According to DFT-PBEsol, wurtzite InP in P63mc has a hole conductivity effective mass (directional harmonic mean) of 0.095 mₑ. In experiments on InP (P63mc), the hole mass is 0.81 m_e (nanostructure, along c, magneto-photoluminescence up to 29 T).
According to DFT-PBE, Mg3Sn3S4Se2 in P2/c (2 + 2 superlattice) has an average bond length from Sn to its 6 closest atoms of 2.957 Å and an average bond length from Mg to its 6 closest atoms of 2.732 Å.
At the PBE+rVV10L level, Cu₂Li₂S₄Ti in I4̄2m, no. 121 (m/n superlattice, m = 1, n = 1) shows a formation energy of -0.95 eV atom⁻¹.
At the DFT-r2SCAN level, orthorhombic GeNi in Pnma, no. 62 (remark: doubtful: it includes the strain energy of another functional's geometry) shows a formation energy of -0.27 eV atom⁻¹.
According to DFT-PBE, Al₂AsSb in P4̄m2, no. 115 (m/n superlattice, m = 1, n = 1) has a formation energy of -0.29 eV atom⁻¹.
At the r2SCAN+rVV10 level, Sn2Ge2SSeTe2 in Pm (2 + 2 superlattice) shows an average bond length from Ge to its 3 closest atoms of 2.653 Å and an average bond length from Sn to its 3 closest atoms of 2.823 Å.
According to DFT-PBEsol, In₂PSb in P4̄m2, no. 115 has a bulk modulus K of 52 GPa.
According to HSE06+D3(BJ), a 2D slab of S₂Sn (double layer, interlayer rotation 180°, S at the Sn top site) has a computed direct band gap of 2.532 eV.
According to MACE-MPA-0 (machine-learned potential), NbReW in Cmmm, no. 65 (m/n superlattice, m = 1, n = 1) has a formation energy of -0.06 eV atom⁻¹.
According to DFT-PBE, S₃SnTeZr in P1, no. 1 (m/n superlattice, m = 1, n = 1) (remark: doubtful) has a hole conductivity effective mass (directional harmonic mean) of 1.447 mₑ.
At the PET-MAD-S 1.6+D3(BJ) (machine-learned potential) level, a 2D slab of InSe (2L, θ = 0°, Se-over-hollow registry) shows an adhesion energy between the two layers of 0.293 J m-2.
At the revPBE+D3(BJ) level, Ga₂PSb in Cm, no. 8 shows a formation energy of -0.17 eV atom⁻¹.